First-principles data

| formula | symmetry | theory | result | observed |
|---|---|---|---|---|
| cubic BaZrO3 | Pm-3m | r²SCAN | formation enthalpy -3.60 eV/atom | formation enthalpy = -1780 kJ/mol (298 K, Barin's thermochemical tables) |
| orthorhombic CsBe4(BO3)3 | Pnma, No. 62 | r²SCAN | crystallographic density Dx 3.17 g/cm3; energy above the convex hull of competing phases -5 meV atom⁻¹; crystal binding energy relative to isolated atoms 6.31 eV/atom | density = 3.176 g/cm³ (calculated from X-ray cell, X-ray diffraction) |
| tetragonal MgZrN2 | I41/amd, No. 141 | r2SCAN, quasi-harmonic to first order | mean linear thermal expansion coefficient at 300 K from r2SCAN 9.6 ppm/°C; r2SCAN average linear TEC in the range 300–1000 K 11.0 ppm/°C; average Grüneisen parameter at 300 K (r2SCAN) 1.96; r2SCAN thermal pressure coefficient at 300 K 5.42 MPa/K | - |
| orthorhombic ordered HgTe0.25S0.75 | Pmn21, No. 31 | r2SCANh | calculated minimum vertical gap between the valence and conduction bands 0.22 eV; crystallographic density Dx 7.63 g/cm3; energy above the convex hull of competing phases 36 meV atom⁻¹ | - |